Computed values

Compound & Space group & System & measured & Method & Remark & Result \\
\hline
CdLaAu2Zn2 & C2/m & on the lattice of MgLaAu2Zn2 & - & PBEsol & - & density of states within about 0.2 eV of the Fermi level 0.538 states/eV per atom; shear modulus (Hill average) 26.73 GPa; Young's modulus (Hill average) 73.35 GPa; Poisson's ratio (Hill average) 0.372; longitudinal speed of sound in a polycrystal 3.487 km/s; transverse speed of sound in a polycrystal 1.575 km/s \\
MnPd3Ni12 & P4/mmm & - & - & HISS & - & density of states within about 0.4 eV of the Fermi level 0.237 states/eV per atom; spin polarisation near the Fermi level -12.45 %; largest spin moment on one atom 4.307 μB \\
Ba2Zn2Sn & C2/c & - & - & r2SCAN+SOC & doubtful: it includes the strain energy of another functional's geometry & energy of formation -0.40 eV/atom \\
Li4CuBr5 & R3m & +1% uniaxial strain along [11-20] & - & PET-MAD-S 1.6 (machine-learned potential) & - & volume 24.3 Å³/atom \\
CSi4 & Imm2 & - & - & r2SCAN & - & energy of formation 0.16 eV/atom \\
MnN & I4/mmm & -1% biaxial strain in the (001) plane & - & HSE12 & - & theoretical band gap 0.00 eV \\
Ta6VCrMn8 & I4/mmm & - & - & r2SCAN & - & bulk modulus 255 GPa \\
orthorhombic IrSi & - & +1.5% biaxial strain in the (001) plane & unstrained IrSi (Pnma): volume 13.99 Å³/atom (diffraction) & r2SCAN & - & volume 14.4 Å³/atom \\
CuAl3As2Se2 & P-4m2 & - & - & SCAN+rVV10 & doubtful & mean electron mass 0.44 m_e \\
SiP4Se7 & P-3m1 & - & - & rVV10 & - & shear modulus (Hill average) 26.86 GPa; Young's modulus (Hill average) 67.45 GPa; elastic constant C11 107.9 GPa; elastic constant C12 37.54 GPa; elastic constant C13 25.83 GPa; elastic constant C33 51.57 GPa \\
Li7NbO6 & R3 & +1% biaxial strain in the (11-20) plane & - & r2SCAN & - & lattice constant c 14.71 Å; density 3.053 g/cm³; mean distance to the nearest neighbour 1.919 Å; shortest distance from O to its first shell of neighbours 1.854 Å; longest distance from O to its first shell of neighbours 2.094 Å; strain normal to the (11-20) plane -0.794 % \\
ordered InSe0.5S0.5 & P2/m & - & - & PBEsol & - & bulk modulus 34 GPa \\
MgCd2Zn3Te6 & Cm & -2.25% biaxial strain in the (010) plane & - & r2SCAN & - & volume 30.8 Å³/atom \\
TlGaCl6 & C2 & - & - & LDA & - & theoretical band gap 2.34 eV \\
Hf2ZrTiO8 & P-42m & +0.5% biaxial strain in the (001) plane & - & r2SCAN & doubtful & hole mass (harmonic mean over directions) 2.672 m_e \\
CS2 & P42/mnm & at 6 GPa & - & LDA & - & mean electron mass 0.53 m_e \\